We ran r²SCAN+rVV10 on La8Ir3PTe4 (#166) and found that its mean Bader basin volume V_Bader of La is 22.9 Å3, its mean Bader basin volume V_Bader of Ir is 34.0 Å3, its mean Bader basin volume V_Bader of P is 32.3 Å3 and its mean Bader basin volume V_Bader of Te is 41.8 Å3. When NpI3 (#63) is calculated with r²SCAN+rVV10, the net spin moment is 0.0 μB per atom. When Sc2CoZn16 (#160) is calculated with r²SCAN, the mean Bader basin volume V_Bader of Sc is 12.8 Å3, the mean Bader basin volume V_Bader of Co is 14.4 Å3 and the mean Bader basin volume V_Bader of Zn is 15.0 Å3. We ran r²SCAN on V12Au3Ge (#47) and found that its mean Bader basin volume V_Bader of V is 11.8 Å3, its mean Bader basin volume V_Bader of Au is 22.7 Å3 and its mean Bader basin volume V_Bader of Ge is 19.3 Å3. We ran r²SCAN+rVV10 on Cs3NdAc2Se6 (C2/m) and found that its electron mass parallel to the b-axis is 0.48 m_e, its electron mass 7° off the a-axis is 0.50 m_e and its electron effective mass in a direction tilted 7 degrees from the perpendicular to the ab plane is 0.60 m_e. When Cr3SiB4 (#47) is calculated with r²SCAN, the stiffness matrix element C44 is 160 GPa, the stiffness matrix element C55 is 126 GPa and the stiffness matrix element C66 is 184 GPa. We ran r²SCAN on Ca3Al2Ge3 (#62) and found that its stiffness matrix element C11 is 94.6 GPa, its stiffness matrix element C12 is 30.3 GPa, its stiffness matrix element C13 is 23.5 GPa, its stiffness matrix element C22 is 127 GPa, its stiffness matrix element C23 is 34.4 GPa and its stiffness matrix element C33 is 104 GPa. When LaYSb2O8 (I-4) is calculated with HSE, the calculated band gap is 4.5 eV. We ran r²SCAN+rVV10 on La3AgGeTe7 (P63) and found that its per-atom electron population of the occupied Ag(4d) states is 9.8, its VBM-referenced center of mass of the occupied Ag 4d partial DOS is -4.27 eV, its per-atom electron population of the occupied La(5d) states is 1.9, its per-atom electron population of the occupied La(4f) states is 0.2, its VBM-referenced center of mass of the occupied La 4f partial DOS is -1.35 eV and its per-atom electron population of the occupied Ge(4s) states is 1.4. We ran r²SCAN+rVV10 on Sr2LaSb2 (#164) and found that its total spin magnetic moment with spin-orbit coupling is 0.52 μB per formula unit. We ran r²SCAN+rVV10 shifted to the HSE06 gap on Li6USe6 (R-3m) and found that its calculated absorption edge offset above E_g is 0.33 eV, its direct absorption onset at α = 10 μm⁻¹ is 2.53 eV, its α at 589 nm (direct transitions only) is 3.3 per μm and its photovoltaic efficiency limit of a 0.5 μm film from direct optical transitions is 18.7 %. When PdSe2 (#14) is calculated with GW (G0W0 from r²SCAN), the calculated direct gap E_g^dir is 1.11 eV, the renormalisation factor Z at the valence-band maximum is 0.73, the Z_CBM is 0.74, the calculated band gap with SOC is 0.93 eV and the calculated lowest direct energy gap with spin–orbit effects is 1.12 eV. Experimentally, PdSe2 (Pbca) has a band gap of 0.4 eV (powder, resistivity).